In the lab, MgF2 (P42/mnm) shows a volume of 10.88 Å³/atom (diffraction). With GGA-PBEsol, we obtain for rutile magnesium fluoride (P42/mnm, No. 136) a cell volume per atom of 10.9 A^3/atom.
With GGA-PBEsol, we obtain for BaPdAgSnGe (Imm2, No. 44) a calculated bandgap of 0.00 eV.
With GGA-PBEsol, we obtain for Mg2NiIr (Fm-3m, No. 225) a calculated bandgap of 0.00 eV.
Calculations on Pb2SnSTeSe (C2, No. 5) with r²SCAN yield a maximum phonon frequency at Γ (simulation cell) of 176.0 cm^-1.
Calculations on InAl5N4As2 (R3, No. 146) (+2.4% equibiaxial strain in (0001), other strain components zero) with r²SCAN (remark: without LO-TO splitting) yield a top zone-centre optical mode of 754 cm^-1.
Calculations on Sc3RuPt2 (C2/m, No. 12) with r²SCAN (remark: doubtful: the cells may differ in a second way, such as a distortion that only some of them made, so their differences needn't come from the stated change) yield a density of states within about 0.4 eV of the Fermi energy of 0.484 states/eV per atom.
With PET-OMat-S (machine-learned potential), we obtain for GaAl2B2N5 (R3m, No. 160) a lowest optical phonon frequency at Γ (imaginary shown as negative) of 116.2 cm^-1.
In experiments on unstrained ZnSnAs2 (chalcopyrite, I-42d), the band gap is 0.73 eV (at Γ). Calculations on chalcopyrite zinc tin arsenide (I-42d, No. 122) (+1% biaxial strain parallel to (001)) with evGW@r2SCAN yield a calculated minimum direct band gap of 0.551 eV.
Calculations on Ac2AsH2Br (P-3m1, No. 164) with r²SCAN yield an average high-frequency dielectric constant of 6.763 and a static refractive index n(0) averaged over directions of 2.601.
With r²SCAN, we obtain for Ga3AlN4 (Cm) a lowest optical phonon frequency at Γ (imaginary shown as negative) of 114.5 cm^-1.
Calculations on PtIn2 (Fm-3m, No. 225) with HSE06 yield a calculated bandgap of 0.00 eV.
Calculations on MgPSe (Pmn21, No. 31) with r²SCAN yield a cell volume per atom of 21.1 A^3/atom.